Simulation summary

According to DFT-r2SCAN, perovskite EuTiO₃ in #221 has a shear modulus of 114.3 GPa and a Young's modulus of 287 GPa. In experiments on EuTiO3 (Pm-3m), the Young's modulus is 280 GPa (from the resonant ultrasound elastic moduli of Li et al.).
At the r2SCAN+rVV10 level, hexagonal ordered Hg₁.₅Zn₀.₅TeCl₂ in #186 shows a formation energy of -0.78 eV/atom.
According to r2SCANh, monoclinic CuPdF₄ in #4 has a calculated least direct gap of 2.51 eV and a density of 5.44 g/cm³.
At the DFT-HSE06 level, orthorhombic LaYS₃ in #63 shows a calculated least direct gap of 2.04 eV. As measured, LaYS3 (P21/m) has a band gap of 2.0 eV (at an unstated temperature).
According to r2SCAN+rVV10, BaMgGe in P4/nmm has a volume of 28.3 Å³/atom. Experimentally, it has a volume of 28.42 Å³/atom (diffraction).
At the DFT-r2SCAN level, tetragonal ThFe₁₂ in #139 shows a magnetic moment of 2.31 μB/atom.
According to DFT-PBE, orthorhombic SiC in #36 has a formation energy of -0.16 eV/atom. In experiments on SiC (cubic, beta, F-43m), the formation enthalpy is -65.3 kJ/mol, or -0.338 eV/atom (298.15 K).
According to r2SCAN+U, monoclinic CaCrSiO₅ in #15 (remark: the magnetic order is undecided) has a magnetic moment of 0.25 μB/atom.